At the r²SCAN+rVV10 level, Y4RuNi3 (P4/mmm) shows an atomic volume of 19.0 Å3/atom.
Experiment gives FeGaO3 (orthorhombic Pc2_1n, Pna21) a saturation moment per atom of 0.09 μB (ceramic, 5 K, vibrating sample magnetometry). According to LDA+U, gallium ferrite (FeGaO3) (P6_3/mmc) (two-up, two-down spin sequence) has a magnetic moment per atom of 0.00 μB/atom.
At the CHGNet 0.3.0+D3(BJ) (machine-learned potential) level, C22H18O2 (P-1) (at p = 0.5 GPa) (remark: doubtful: it relaxed to a cell whose proportions differ from the given one's by over 8%) shows a lowest q = 0 optical phonon frequency ν_opt (minus sign if imaginary) of 25.51 cm-1.
At the CAM-B3LYP level, KLuFeCl6 (P312) shows a calculated VBM–CBM gap of 7.22 eV.
According to HSE06, AuAlSiSe4 (I-4) has a calculated VBM–CBM gap of 2.23 eV.
According to r2SCAN, Ta3Cu5 (P4/mmm) (+1.6% biaxial strain in the (001) plane) has an out-of-plane strain ε_⊥ for the (001) orientation of -2.435 %.
According to PET-OMat-S (machine-learned potential), Ir2Rh3Ag (P3m1) has a c44 of 52.10 GPa, a ν_H of 0.329, a polycrystalline longitudinal elastic wave velocity v_l of 4.731 km/s, a polycrystalline shear wave velocity of 2.389 km/s and an elastic Debye temperature θ_D of 324.8 K.
According to HSE06+D3, ScSiTe3 (P-31m) has a c33 of 17.99 GPa, a c44 of 5.73 GPa and a ν_H of 0.221.